Calculated properties

formula & symmetry & functional & result & lab value \\
\hline
chalcopyrite CuAlTe$_{2}$ & - & DFT-HSE06 & theoretical smallest direct gap 2.19 eV & band gap 2.06 eV \\
Ba$_{4}$Ru$_{6}$O$_{19}$ & I23, no. 197 & SCAN & enthalpy of formation -1.81 eV per atom & - \\